Simulation summary

In experiments on Ta2O5 (Amm2), the band gap is 4.0 eV (powder, diffuse reflectance). According to GW (G0W0 from PBE), Ta$_2$O$_5$ (space group Cmmm) (started as P2/m) has a calculated minimum direct band gap of 4.096 eV.

As measured, unstrained TiO2 (anatase, I41/amd) has a smallest direct gap of 3.98 eV (experiment quoted from earlier work). At the DFT-r2SCAN level, anatase TiO$_2$ (space group I4$_1$/amd) (+1.5% biaxial strain in the (100) plane) shows a calculated minimum direct band gap of 2.846 eV.

At the HSE03 level, Cu4TiS4 (space group I-42m) shows a calculated minimum direct band gap of 2.554 eV.

As measured, SiC (3C, F-43m) has a smallest direct gap of 6.0 eV (298 K). According to DFT (LDA), 4H-SiC has a calculated minimum direct band gap of 3.310 eV.

According to DFT-HSE06, a 2D form of SnSb$_2$Te$_4$ (-0.8% biaxial strain in its plane) has a calculated minimum direct band gap of 1.022 eV.

In the lab, NbScO4 (monoclinic wolframite-type, P2/c) at ambient pressure shows a band gap of 4.8 eV (powder, UV-vis diffuse reflectance). According to GW (G0W0 from PBE), NbScO$_4$ (space group P$\bar{4}$m2) (at 3 GPa) has a calculated minimum direct band gap of 3.357 eV.

At the PBE0@PBE level, SnAl$_2$SrO$_6$ (space group I$\bar{4}$2m) (at 6 GPa) shows a calculated minimum direct band gap of 3.233 eV.

As measured, In0.5Ga0.5N (alloy, wurtzite, P63mc) has a band gap of 1.75 eV (film, 295 K, optical absorption). At the GW (G0W0 from LDA) level, ordered In$_{0.5}$Ga$_{0.5}$N (space group P3m1) (at 6 GPa) shows a calculated minimum direct band gap of 1.184 eV.

At the GW (G0W0 from PBE) level, InScYN$_3$ (space group P3m1) (-1% uniaxial strain along [0001]) shows a calculated minimum direct band gap of 2.916 eV.

According to DFT-PBE, In2Ga3AlN6 (space group P3m1) (-0.8% biaxial strain in the (11-20) plane) has a calculated minimum direct band gap of 0.481 eV.

According to BLYP, SnC (space group P6$_3$mc) has a calculated minimum direct band gap of 1.004 eV.

At the DFT-PBE level, Sr6SiN2S (space group P4/mmm) shows a calculated minimum direct band gap of 0.259 eV.